SevenNet-l3i5 (machine-learned potential) gives tetragonal CuLa3 (P4/mmm) (remark: doubtful: it relaxed to a cell whose proportions differ from the given one's by over 8%) a bulk modulus of 35 GPa.

DFT (r2SCAN) predicts that tetragonal In2Ir(101) surface (I4/mcm) (10.7 Å film) has a mean distance to the nearest neighbour of 2.679 Å, a distance between the film's outermost nuclei of 9.559 Å and a shortest distance between two atoms of 2.630 Å.

hybrid DFT (HSE06) predicts that tetragonal Nb2Ru3Ti(110) surface (P4/mmm) (6.4 Å film) has a calculated band gap of 0.00 eV.

As measured, undoped GeO2 (rutile, P42/mnm) has a band gap of 4.68 eV (10 K, optical absorption). DD-PBE0 gives Na substituting for Ge in α-cristobalite GeO2 (P41212) (1 in 8) a calculated widest gap near the Fermi level of 5.356 eV, a calculated gap between filled and empty levels of 5.356 eV, a net spin moment of the cell of 1 μB and a largest spin moment on one atom of 0.462 μB.